PbFCl-type lanthanum sulfofluoride (+3% equibiaxial strain in (001)) was studied in PBEsol, where its volume equals 18.9 Å^3/atom. Experimentally, unstrained LaSF (P4/nmm) has a volume of 18.96 Å³/atom (diffraction).
Within r²SCAN, fcc copper (+1.5% equibiaxial strain in (001)) is found to have a volume of 11.5 Å^3/atom. As measured, unstrained Cu (Fm-3m) has a volume of 11.81 Å³/atom (diffraction).
face-centered cubic elemental lithium was studied in LDA, where its volume equals 18.4 Å^3/atom. Experimentally, it has a volume of 21.35 Å³/atom (diffraction).
Within PBEsol, SnGe (space group F-43m) (-1.6% biaxial strain in the (001) plane) is found to have a volume of 28.0 Å^3/atom.
body-centered cubic elemental rubidium was studied in PET-OMAD-S (machine-learned potential), where its volume equals 84.5 Å^3/atom. In experiments on Rb (Im-3m), the volume is 88.70 Å³/atom (90 K, diffraction).
Within vdW-DF, L10 titanium monoaluminide is found to have a volume of 16.8 Å^3/atom.
Within PBEsol, AuCuIn$_{2}$ (space group No. 164) is found to have a volume of 20.0 Å^3/atom.
rocksalt calcium monoselenide (4 GPa) was studied in PET-OMAD-S (machine-learned potential), where its volume equals 23.5 Å^3/atom.
B2 RuGa (space group No. 221) was studied in r²SCAN, where its volume equals 13.5 Å^3/atom. Experimentally, it has a volume of 13.64 Å³/atom (diffraction).
Within r²SCAN, CsCdH$_{3}$ (space group No. 221) is found to have a volume of 15.9 Å^3/atom.
HgZnAs (space group No. 216) was studied in r²SCAN, where its volume equals 22.5 Å^3/atom.
GaBNP (space group No. 156) (-3% equibiaxial strain in (0001)) was studied in PBEsol, where its volume equals 11.1 Å^3/atom.